First-principles data

Crystal & Space group & Case & experiment & Method & Remark & Result \\
\hline
InGa2AlAs4 & Pmm2 & - & - & PBEsol & - & formation energy from the elements -0.30 eV/atom \\
HfMoGe & Pnma & biaxially strained by +0.5% in the (010) plane & - & SevenNet-0 (machine-learned potential) & - & V/N 17.4 Å³ per atom \\
TiWPtAl3 & Amm2 & - & - & r2SCAN+SOC & - & formation energy from the elements -0.51 eV/atom \\
LiPbN & P63mc & - & - & DD-r2SCANH & - & computed band gap Eg 1.97 eV \\
WMo3N4 & Pmm2 & - & - & PBEsol & - & Debye temperature from elastic constants 620.3 K \\
Y3SbTe2 & P-3m1 & with the lattice vectors of In3SbTe2 & - & PBEsol & - & phonon resistivity ρph perpendicular to c at T = 300 K 32.45 μΩ cm; phonon-limited resistivity along the c axis at 300 K 31.13 μΩ cm; total EPC strength λ 0.496; electronic mean free path at T = 300 K 5.044 nm \\
indium monosulfide (InS) & Pnnm & biaxially strained by -3% in the (010) plane & unstrained InS (Pnnm): smallest direct gap 2.44 eV (single crystal, 300 K, optical measurements) & HSE06 & doubtful: the result may owe much to the strain of another method's geometry & computed minimum direct energy gap 2.391 eV \\
YSc3C2Se2 & P3m1 & on the lattice of YSc3C2S2 & - & PBEsol & - & mean nearest-neighbor separation 2.418 Å; average Se-site bond length (6 nearest neighbors) 2.704 Å \\
MgZnGeO4 & Imma & - & - & rigid-ion Morse (force field) & - & Debye temperature from elastic constants 592.7 K \\
Mg2Zn3SSe4 & R3m & - & - & PBE0 & - & bulk elastic modulus 58 GPa \\
Cu2CdSiTe3Se & Cm & - & - & AK13 & - & directional harmonic mean hole mass ⟨1/mh*⟩⁻¹ 0.325 mₑ \\
ZnCdSSe & Cm & - & - & PBEsol & without LO-TO splitting & highest-frequency Γ mode without LO–TO splitting 299 cm⁻¹ \\
Ba2Sc2P2N & I4/mmm & - & - & SevenNet-l3i5 (machine-learned potential) & - & lowest zone-center optical phonon frequency (negative if imaginary) 58.53 cm⁻¹ \\
Ni8Sn & I4/mmm & biaxially strained by -3% in the (001) plane & - & HSE06 & - & computed band gap Eg 0.00 eV \\
CdSbS2Br & C2/m & - & - & vdW-DF & - & formation energy from the elements -0.82 eV/atom \\
W3MoS2Se6 & P3m1 & +1.5% biaxial strain in (0001), no Poisson relaxation & - & rVV10 & without LO-TO splitting & highest-frequency Γ mode without LO–TO splitting 390 cm⁻¹ \\
CsRbCaBr4 & I4mm & - & - & HLE17 & - & directional harmonic mean hole mass ⟨1/mh*⟩⁻¹ 3.228 mₑ \\
InNiSb & F-43m & - & - & RPA@r2SCAN & - & formation energy from the elements -0.20 eV/atom \\
Cs2Ga2SeTe3 & C2 & - & - & SevenNet-l3i5 (machine-learned potential) & - & lowest zone-center optical phonon frequency (negative if imaginary) 28.52 cm⁻¹ \\
Ca2BiCl & R-3m & - & - & optB88-vdW & - & formation energy from the elements -1.54 eV/atom \\
Sc2ZnGa & Fm-3m & - & - & r2SCAN & - & unit-cell parameter a 6.661 Å; volumetric mass density 5.057 g/cm^3; mean nearest-neighbor separation 2.884 Å \\
Pb2Zn2Se3Te & R3m & - & - & LDA & - & formation energy from the elements -0.36 eV/atom \\
InGa4As5 & Imm2 & - & - & PET-MAD-S 1.6 (machine-learned potential) & - & bulk elastic modulus 60 GPa \\
Zr2CN4 & P-3m1 & - & - & r2SCAN & - & directional harmonic mean hole mass ⟨1/mh*⟩⁻¹ 2.568 mₑ; GH 32.05 GPa; E_VRH 90.49 GPa; elastic tensor component C11 232.0 GPa; elastic tensor component C12 147.4 GPa \\